MgCo2 (10-10) (space group P63/mmc, hexagonal), 12.3 Å slab | PBEsol | average nearest-neighbor distance 2.447 angstrom | separation of the film's two opposite outermost atomic planes 11.04 angstrom | min. internuclear distance 2.278 angstrom
ordered In0.8Al0.2Sb0.4As0.6 (space group C2, monoclinic) | r2SCAN | calculated VBM–CBM gap 0.15 eV
HfO2 (100) (space group P42/nmc, tetragonal), 7.2 Å slab | revPBE | VBM depth below vacuum 5.72 eV
rutile SnO2 (100) (space group P42/mnm, tetragonal), 11.9 Å slab | HSE06@PBE | VBM depth below vacuum 9.33 eV [experiment: SnO2 (P42/mnm): ionisation energy = 7.9 eV]
ZnI2, iodine-site bromine in a sheet, substitution level 1/24 | PBEsol | VBM depth below vacuum 5.96 eV
4H-SnS2, 2D sheet, 3L | PBE+D3(BJ) | VBM depth below vacuum 6.65 eV [experiment: SnS2 (P-3m1): ionisation energy = 6.44 eV (single crystal, 300 K, slight surface contamination, possible band bending, XPS)]
3R-MoTe2, 2D sheet, 1 monolayer | LDA | cleavage energy 0.22 J m⁻²
ordered Mg0.5Zn0.5O (11-20) (space group P3m1, trigonal), 9.8 Å slab | PBEsol | calculated direct gap Eg,dir 2.061 eV [experiment: Mg0.5Zn0.5O (alloy, P63mc): band gap = 4.5 eV (film)]